Computed values

GaY3N4 in Cmmm was studied in GGA-PBEsol, where its D_calc equals 6.115 g/cm3, its average nearest-neighbor distance equals 2.296 Å, its a-axis length equals 6.574 Å, its cell parameter along the b axis equals 9.761 Å, its c-axis lattice parameter equals 3.322 Å and its mean bond length between the Ga site and its 6 nearest neighbours equals 2.345 Å. AlGaScN3 in P3m1 was studied in GGA-PBEsol, where its D_calc equals 5.266 g/cm3, its average nearest-neighbor distance equals 2.106 Å, its a-axis length equals 3.023 Å, its c-axis lattice parameter equals 7.320 Å and its mean bond length between the Ga site and its 6 nearest neighbours equals 2.126 Å. Within GGA-PBEsol, wurtzite-derived orthorhombic SnZnN2 in Pna21 is found to have a D_calc of 6.566 g/cm3, an average nearest-neighbor distance of 2.044 Å, an a-axis length of 5.837 Å, a cell parameter along the b axis of 6.719 Å, a c-axis lattice parameter of 5.471 Å and a mean bond length between the Sn site and its 4 nearest neighbours of 2.071 Å. Experiment gives SnZnN2 (Pna21) a = 5.954 Å (film, synchrotron XRD, on the paper's own axes). Co2FeSi in Fm-3m was studied in GGA-PBE, where its D_calc equals 7.548 g/cm3, its average nearest-neighbor distance equals 2.434 Å, its a-axis length equals 5.621 Å and its mean bond length between the Si site and its 8 nearest neighbours equals 2.434 Å. Experiment gives Co2FeSi (Fm-3m) a = 5.647 Å (L2_1 full-Heusler). Within GGA-PBEsol, HfPbGeSiO8 in P2 is found to have a D_calc of 7.989 g/cm3, an average nearest-neighbor distance of 1.887 Å, an a-axis length of 4.527 Å, a cell parameter along the b axis of 5.603 Å, a c-axis lattice parameter of 5.036 Å and a β (conventional cell) of 91.05 °. Within GGA-PBEsol, Hf8Si7Ge in C2/m is found to have a D_calc of 10.25 g/cm3, an average nearest-neighbor distance of 2.691 Å, a cell parameter along the b axis of 7.719 Å, a c-axis lattice parameter of 8.560 Å, a β (conventional cell) of 117.8 ° and a mean bond length between the Hf site and its 12 nearest neighbours of 2.928 Å. Ba2Bi in I4/mmm was studied in GGA-PBE, where its D_calc equals 5.793 g/cm3, its average nearest-neighbor distance equals 3.639 Å, its a-axis length equals 5.361 Å, its c-axis lattice parameter equals 19.30 Å and its average Ba-site bond length (first coordination sphere) equals 4.013 Å. NbVN2 in Pmma was studied in GGA-PBEsol, where its D_calc equals 7.529 g/cm3 and its average nearest-neighbor distance equals 2.117 Å. Within GGA-PBEsol, rhombohedral GaF3 is found to have a D_calc of 4.490 g/cm3, an average nearest-neighbor distance of 1.901 Å, an a-axis length of 4.969 Å, a c-axis lattice parameter of 13.15 Å and a mean bond length between the Ga site and its 6 nearest neighbours of 1.901 Å. When GaF3 (R-3c) is measured, the density is 4.47 g/cm³ (rhombohedral) and a = 5, c = 12.97 Å (VF3 type). Ru2CrLi in Fm-3m (+1% biaxial strain in the (001) plane) was studied in GGA-PBE, where its D_calc equals 8.690 g/cm3, its average nearest-neighbor distance equals 2.531 Å, its shortest Cr–neighbor distance in the first coordination shell equals 2.531 Å, its longest Cr bond length in the first coordination shell equals 2.531 Å and its lattice strain perpendicular to the (001) planes equals -1.044 %. PbNi2O3 in Cmmm was studied in r2SCAN meta-GGA, where its D_calc equals 7.649 g/cm3, its average nearest-neighbor distance equals 2.000 Å, its a-axis length equals 3.721 Å, its cell parameter along the b axis equals 11.67 Å, its c-axis lattice parameter equals 3.726 Å and its mean bond length between the Ni site and its 4 nearest neighbours equals 1.876 Å. cinnabar-phase HgSe in P3121 was studied in GGA-PBEsol, where its D_calc equals 10.06 g/cm3, its average nearest-neighbor distance equals 2.777 Å, its a-axis length equals 4.026 Å, its c-axis lattice parameter equals 9.862 Å and its mean bond length between the Se site and its 6 nearest neighbours equals 2.849 Å. Measurements on HgSe (F-43m) find a density of 8.25 g/cm³ (300 K).